GGA-PBEsol gives tetragonal AlPO4 (I-4) (+1% (001) biaxial strain) a static dielectric constant of 3.8. As measured, unstrained AlPO4 (phase not stated) has a static permittivity of 3 (microwave dielectric ceramic).
LDA (VWN) predicts that tetragonal Li2PbNP (P4/mmm) has a DOS within ~0.2 eV of E_F of 0.536 states/eV per atom.
DFT-LDA gives a two-dimensional (2D) nanosheet of BiSbGa2Te6 (remark: doubtful) an EA of 4.63 eV.
GGA-PBEsol gives hexagonal NaSnN (P6_3mc) (-3% strain along [0001], no Poisson relaxation) an elastic strain energy of 4.830 meV per atom and a uniaxial stress (tension positive) of -2.917 GPa.
PBE+D4 predicts that rhombohedral GaS (R-3m) has a total-energy difference E − E_P63/mmc of 4.90 meV per atom.
GGA-PBE predicts that orthorhombic ReAg (Cmmm) has a heat of formation of 0.70 eV atom⁻¹.
HSE gives monoclinic ZrTiO4 (C2/m) a theoretical min. direct gap of 4.616 eV. When ZrTiO4 (alloy, Pbcn) is measured, the band gap is 3.65 eV (diffuse reflectance at room temperature).
MACE-MPA-0 (machine-learned potential) predicts that CuAu-ordered InGaSb2 (remark: without LO-TO splitting) has a highest optical phonon frequency at Γ of 192 1/cm.
GGA-PBE predicts that tetragonal Ge5HfN8 (I-4) (remark: doubtful: it includes the strain energy of another functional's geometry) has a heat of formation of -0.11 eV atom⁻¹.
GGA-PBEsol gives CdPbSi (P63/mmc) a theoretical VBM–CBM gap of 0.00 eV.
DFT-LDA predicts that hexagonal close-packed Re (uniaxial [1-100] strain of +1.6%) has a DOS within ~0.2 eV of E_F of 0.847 states/eV per atom.
MS2 gives monoclinic Ta3Ti2C5 (C2/m) a DOS within ~0.2 eV of E_F of 0.292 states/eV per atom.
PET-OMAD-S (machine-learned potential) gives rhombohedral ZnZrH6 (R-3m) a C44 of 29.77 GPa, a ν_H of 0.351, a longitudinal wave speed c_L in a polycrystal of 5.242 km s⁻¹, a S-wave velocity of the polycrystalline material of 2.511 km s⁻¹ and a θ_D from elastic constants of 447.3 K.
PW91 gives rhombohedral ScAlN2 (R-3m) a m_h* (harmonic average over directions) of 0.495 m_0.
HSE06@PBE predicts that SrS (Fm-3m) (on the lattice of CaS) has a theoretical VBM–CBM gap of 3.01 eV. When unstrained SrS (rock salt, Fm-3m) is measured, the band gap is 4.3 eV (indirect).
r²SCAN gives rhombohedral Tl2Mn3BiO8 (R-3m) a magnetization M of 0.00 Bohr magnetons per atom.
GGA-PBEsol predicts that Cu4CoNiSn2 (Amm2) has a theoretical VBM–CBM gap of 0.00 eV.
SevenNet-l3i5 (machine-learned potential) predicts that orthorhombic IrCoNiSi6 (Imm2) has an isotropic shear modulus μ (Hill approximation) of 23.14 GPa, a Hill Young's modulus E_H of 66.11 GPa, a ν_H of 0.428, a longitudinal wave speed c_L in a polycrystal of 5.385 km s⁻¹, a S-wave velocity of the polycrystalline material of 1.906 km s⁻¹ and a θ_D from elastic constants of 268.5 K.
RPBE predicts that Au (Fm-3m) has a bulk modulus B of 122 GPa. When it is measured, the bulk modulus is 173.2 GPa (fcc, 293 K).
GGA-PBEsol predicts that orthorhombic MnPtPdNi5 (Pmmm) has a magnetization M of 0.83 Bohr magnetons per atom.
GGA-PBEsol gives tetragonal CuGaSn (I4mm) a theoretical density of 7.780 g cm⁻³, an average nearest-neighbor distance of 2.701 Å, a unit-cell edge length a of 3.047 Å, a c of 11.59 Å and an average distance from the Ga site to its 13 nearest neighbors of 2.994 Å.
SevenNet-0+D3(BJ) (machine-learned potential) predicts that trigonal SnSi3O8 (P3) has a heat of formation of -2.46 eV atom⁻¹.
r²SCAN predicts that BaSrHf2O6 (P4/mmm) (at 4.5 GPa) (remark: doubtful) has a unit-cell edge length a of 5.802 Å, a c of 4.100 Å, an average nearest-neighbor distance of 2.219 Å and an average distance from the Hf site to its 6 nearest neighbors of 2.051 Å.
PBE+D3(BJ) gives Sn2CGe (P-4m2) a θ_D from elastic constants of 304.5 K.
AM05 predicts that orthorhombic MnCoNi2 (Pmm2) (-4.5% (001) biaxial strain) has a magnetization M of 1.00 Bohr magnetons per atom.
GGA-PBE predicts that trigonal MgCdTe2 (P3m1) (+3% shear, axes [1-100] and [0001]) has an average nearest-neighbor distance of 2.831 Å, a minimum distance from Mg to its nearest neighbors of 2.820 Å and a maximum first-shell bond length around magnesium of 2.831 Å.
PBE+rVV10L predicts that orthorhombic Li2BiSbS4 (Pmma) has a theoretical VBM–CBM gap of 0.00 eV.
GGA-PBEsol predicts that orthorhombic SrCaHfMnO6 (Pmmm) has a magnetization M of 0.30 Bohr magnetons per atom.
r²SCAN+rVV10 predicts that orthorhombic Sb2Te (Cmce) (under an applied pressure of 6 GPa) has a theoretical VBM–CBM gap of 0.00 eV.
DFT-LDA gives trigonal NbMo2S3Se3 (P3m1) (ε_biax = +2.25% in the (0001) plane, all other strains zero) a DOS within ~0.2 eV of E_F of 0.309 states/eV per atom.
GGA-PBE gives YScTa2O8 (C2) (+1% biaxial strain in the (001) plane) a cell volume per atom of 12.0 A^3/atom.
rev-vdW-DF2 gives monoclinic PdRuCo8 (P2/m) (-1% (010) biaxial strain) a DOS within ~0.2 eV of E_F of 1.333 states/eV per atom, a spin polarization ratio near the Fermi energy of -34.96 % and a maximum spin magnetic moment on a single atom of 1.670 Bohr magnetons.